Calculated properties

[MACE-MPA-0 (machine-learned potential)] URhGa5 (space group P4/mmm), +2.4% uniaxial strain along [100]: volume per atom = 18.6 Å³/atom
[PBEsol] CoNi4 (space group R-3m), -1.2% uniaxial strain along [0001]: volume per atom = 10.3 Å³/atom
[HSE06] Ge2NiPd (space group No. 11): volume per atom = 14.6 Å³/atom
[PBEsol] HfSe8Si3 (space group No. 12): volume per atom = 21.2 Å³/atom
[r2SCAN] potassium cyanide (KCN) (space group No. 160): volume per atom = 19.2 Å³/atom
[SevenNet-l3i5 (machine-learned potential)] In7N4PSb2 (space group No. 160): volume per atom = 21.6 Å³/atom
[HSE06+D3] C5H4O3 (space group No. 14), P = 2 GPa: volume per atom = 8.8 Å³/atom; vs experiment: C5H4O3 (P21/c) at ambient pressure: volume 9.97 Å³/atom (120 K, diffraction)
[r2SCAN] Cu5Sn (space group No. 65), P = 12 GPa: volume per atom = 12.3 Å³/atom
[PBEsol] dipalladium silicide (Pd2Si) (space group No. 189): volume per atom = 13.9 Å³/atom; vs experiment: volume 13.94 Å³/atom (diffraction)
[r2SCAN] Ag2Br4KRb5 (space group No. 12): volume per atom = 42.4 Å³/atom
[rigid-ion Morse (force field)] CaO3Zn2 (space group No. 71): volume per atom = 11.1 Å³/atom
[PBEsol] Ag15Cl3P4S16 (space group No. 220): volume per atom = 20.9 Å³/atom; vs experiment: volume 21.49 Å³/atom (diffraction)
[LDA] CdI6Mg2 (space group No. 12), P = 2 GPa: volume per atom = 30.5 Å³/atom
[MACE-MPA-0 (machine-learned potential)] CrTaV8 (space group No. 12): volume per atom = 13.7 Å³/atom
[PET-OMAD-S (machine-learned potential)] ordered In0.5Sc0.5N (space group No. 26): volume per atom = 14.8 Å³/atom
[LDA] CO2 (space group P42/mnm), at 4 GPa: volume per atom = 10.5 Å³/atom; vs experiment: CO2 (Pa-3) at ambient pressure: volume 14.82 Å³/atom (150 K, diffraction)